In the lab, SiO2 (amorphous) shows a shear modulus of 32 GPa (293 K). In the lab, SiO2 (amorphous, fused silica) shows a Young's modulus of 72 GPa (298 K). In the lab, SiO2 (amorphous, silica glass) shows a bulk modulus of 37 GPa. Within DFT-r2SCAN, SiO2 [P-4m2, no. 115] is found to have a bulk modulus of 91 GPa, a shear modulus of 18 GPa and a Young's modulus of 51 GPa. In the lab, Be2SiO4 (R-3) shows a band gap of 8.5 eV (single crystal, 300 K, estimate from VUV reflection and luminescence excitation spectra). Within DFT-HSE06, Be2SiO4 [Imma, no. 74] is found to have a computed band gap of 8.49 eV. Within DFT-r2SCAN, Zn3Tl2Se4 [Ibam, no. 72] is found to have a volume of 25.6 Å³/atom. Within DFT-PBE, I [P3121, no. 152] is found to have an energy of formation of 0.10 eV/atom.